Calculated properties

When the (11-20) surface plane of indium aluminum nitride (InAl3N4) (P3m1, #156) (6.4 Å film) is calculated with DFT (r2SCAN), the calculated band gap is 1.82 eV.

We ran DFT (r2SCAN) on intermetallic ThPd (Pnma, #62) and found that its lattice constant a is 7.305 Å, its lattice constant b is 4.577 Å, its lattice constant c is 5.843 Å, its density is 11.51 g/cm³, its mean distance to the nearest neighbour is 2.990 Å and its shortest distance between two atoms is 2.954 Å. Measurements on ThPd (Pnma) find a = 7.249, b = 4.571, c = 5.856 Å (diffraction, on the paper's own axes).

We ran DFT (PBE) on Mo_Ta (site 1 of 2) in lutetium scandium tantalum oxide (LuScTa2O8) (P2, #3) (1 in 4) and found that its net spin moment of the cell is 1 μB.

When the (100) surface plane of HfTiO4 (hafnium titanate) (I-4m2, #119) (7.8 Å film) is calculated with DFT (PBEsol), the surface energy is 0.77 J/m2.

We ran rev-vdW-DF2 on the (11-20) surface plane of AlB2 (aluminum diboride) (P6/mmm, #191) (4.5 Å film) and found that its density of states within about 0.2 eV of the Fermi level is 0.323 states/eV per atom.

We ran DFT (r2SCAN) on intermetallic CoAl6 (C2/m, #12) and found that its density of states within about 0.2 eV of the Fermi level is 0.417 states/eV per atom.

When magnesium gold titanium germanide (MgAu2TiGe2) (R3m, #160) is calculated with DFT (PBEsol), the volume is 18.9 Å³/atom.

We ran DFT (r2SCAN) on Hf_Ca in calcium beryllium germanide (CaBe2Ge2) (P4/nmm, #129) (1 in 8) and found that its density of states within about 0.4 eV of the Fermi level is 0.167 states/eV per atom.

We ran rev-vdW-DF2 on the indium(III) antimonide-I(110) surface (6.9 Å film) (remark: doubtful: it includes the strain energy of another functional's geometry) and found that its surface energy is 0.50 J/m2.

We ran RPBE on a neutral Al vacancy in ScAlN2 (C2/m) (under +1% of biaxial strain in the (11-20) plane ({110} on the underlying cubic axes), 36-atom cell) and found that its calculated widest gap near the Fermi level is 1.165 eV and its calculated gap between filled and empty levels is 0.000 eV.

When palladium platinum selenide (Pd5Pt3Se8) (P1, #1) is calculated with DFT (r2SCAN) (remark: doubtful: it includes the strain energy of another functional's geometry), the formation energy is -0.39 eV/atom.

When Cl substituting for Se (next to 3 Nb) in NbWSe2Te2 (P3m1) (1 in 8) is calculated with PET-OMat-S (machine-learned potential) (remark: doubtful: it includes the strain energy of another functional's geometry), the substitution energy is -0.93 eV.

We ran HSE06@PBE on a two-dimensional crystal of 3R-tungsten disulphide (2 layers) (remark: doubtful) and found that its electron affinity is 3.50 eV.

When IrCu5 (C2/m) is calculated with DFT (r2SCAN), the formation energy is 0.05 eV/atom.

When the SnGeO4(010) surface (Cmmm, #65) (9.8 Å film) is calculated with BLYP, the ionization energy is 6.88 eV.

When a two-dimensional crystal of W4S5Se3 (Cm, #8) (2 layers) is calculated with MACE-MPA-0+D3(BJ) (machine-learned potential), the cleavage energy is 0.52 J/m2.

We ran DFT (r2SCAN) on a neutral Ge vacancy (site 6 of 6) in Ge3C (P3m1) (32-atom cell, C-rich) (remark: doubtful: it includes the strain energy of another functional's geometry) and found that its formation energy is 0.85 eV.

When Ga_P⁰ (site 3 of 5) in Ga6P5As (P3m1, #156) (36-atom cell, from the pure elements) is calculated with DFT (LDA) (remark: doubtful), the formation energy is 2.41 eV.

We ran MACE-MPA-0 (machine-learned potential) on CaIn2 (P63/mmc) and found that its volume is 27.2 Å³/atom.

We ran HSE03 on sodium manganese oxide (Na14Mn2O9) (P-3, #147) (remark: doubtful) and found that its calculated widest gap near the Fermi level is 1.508 eV.

When the (001) surface plane of Fe2TeO6 (iron tellurate) (P4_2/mnm, #136) (13.4 Å film) is calculated with DFT (PBE) (remark: not the ground state), the net magnetic moment is 0.81 μB/atom.

When I_Se in Ga4SeS3 (P3m1, #156) (1 in 4) is calculated with PBE+D3(BJ) (remark: doubtful: the moment doesn't fit the electron count, so bands are partly filled on this k-mesh), the net spin moment of the cell is 0.875 μB and the largest spin moment on one atom is 0.054 μB.

We ran PET-OMAD-S (machine-learned potential) on Hf2Al8ZnMgN12 (Cm, #8) (remark: doubtful: the cell and its end members may not have kept one structure) and found that its energy of mixing from MgAl4HfN6 and ZnAl4HfN6 in the Cm structure is 0.456 meV/atom.

When the D019 Fe3Ge(0001) surface (P6_3/mmc, #194) (8.3 Å film) is calculated with DFT (LDA) (remark: doubtful: it includes the strain energy of another functional's geometry), the surface energy is 2.09 J/m2.